Computed values

At the PBEsol level, a ruthenium-on-zinc substitution in wurtzite zinc(II) sulfide (P63mc) (1/18 substitution) (remark: doubtful: a missing or small moment may come from starting with too little spin, or none) shows a theoretical largest spacing between adjacent energy levels near the Fermi level of 0.413 eV and a theoretical energy gap between occupied and unoccupied states of 0.000 eV. Experiment gives undoped ZnS (2H, P63mc) a band gap of 3.91 eV (2 K, gap at Gamma).

According to HSE06, a hydrogen-on-oxygen substitution (next to 1 Si) in tetragonal SnGeSi2O8 (P-4) (1/16 substitution) has a theoretical largest spacing between adjacent energy levels near the Fermi level of 2.180 eV, a theoretical energy gap between occupied and unoccupied states of 1.879 eV, a cell spin magnetic moment of 1 Bohr magnetons and a maximum site-projected spin moment of 0.378 Bohr magnetons.

At the HSE06 level, a neutral cadmium-site vacancy (site 2 of 2) in monoclinic MgCd2Zn3O6 (Pm) (calculated in a cell of 24 atoms) shows a theoretical largest spacing between adjacent energy levels near the Fermi level of 0.825 eV, a theoretical energy gap between occupied and unoccupied states of 0.596 eV, a cell spin magnetic moment of 2 Bohr magnetons and a maximum site-projected spin moment of 0.700 Bohr magnetons.

At the r2SCAN level, a sodium-on-calcium substitution (site 3 of 3) in monoclinic Ca5ZnO6 (C2/m) (1/20 substitution) shows a theoretical largest spacing between adjacent energy levels near the Fermi level of 4.166 eV and a theoretical energy gap between occupied and unoccupied states of 0.000 eV.

At the PBEsol level, Sr3CaIrO6 (R-3c) shows a theoretical largest spacing between adjacent energy levels near the Fermi level of 2.438 eV and a theoretical energy gap between occupied and unoccupied states of 0.000 eV.

According to HSE06, an yttrium-on-lanthanum substitution in orthorhombic LaAuS2 (Pbcm) (1/8 substitution) has a theoretical largest spacing between adjacent energy levels near the Fermi level of 2.040 eV and a theoretical energy gap between occupied and unoccupied states of 2.040 eV.

At the MS-PBEl level, Cl substituting for O (site 8 of 9) in Al2O3 (Pm) (1 in 18) shows a theoretical largest spacing between adjacent energy levels near the Fermi level of 3.300 eV and a theoretical energy gap between occupied and unoccupied states of 0.998 eV. Experiment gives undoped Al2O3 (phase not stated) a band gap of 8.7 eV.

At the HSE06 level, alpha-PbO2-type titania shows a theoretical largest spacing between adjacent energy levels near the Fermi level of 4.187 eV and a theoretical energy gap between occupied and unoccupied states of 4.187 eV. Measurements on TiO2 (Pbcn) find an optical gap of 3.18 eV (nanostructure, roughly, taken as an indirect gap, at an unstated temperature, by EELS and diffuse reflectance, on a nanocrystalline powder).

At the HSE06 level, rhombohedral Na2MnTeO6 (R3) shows a theoretical largest spacing between adjacent energy levels near the Fermi level of 4.003 eV, a theoretical energy gap between occupied and unoccupied states of 4.003 eV and a maximum site-projected spin moment of 2.774 Bohr magnetons.

According to HSE06, a neutral In vacancy (site 2 of 4) in In4Al2P5As (Cm) (48-atom cell) has a theoretical largest spacing between adjacent energy levels near the Fermi level of 0.817 eV, a theoretical energy gap between occupied and unoccupied states of 0.634 eV, a cell spin magnetic moment of 3 Bohr magnetons and a maximum site-projected spin moment of 0.460 Bohr magnetons.

At the DD-r2SCANH level, a selenium-on-oxygen substitution (site 4 of 4) in monoclinic YScNb2O8 (C2) (1/16 substitution) shows a theoretical largest spacing between adjacent energy levels near the Fermi level of 3.835 eV and a theoretical energy gap between occupied and unoccupied states of 3.835 eV.

At the HSE06 level, Cd7HgS7Se (Cm) shows a theoretical largest spacing between adjacent energy levels near the Fermi level of 1.815 eV and a theoretical energy gap between occupied and unoccupied states of 1.815 eV.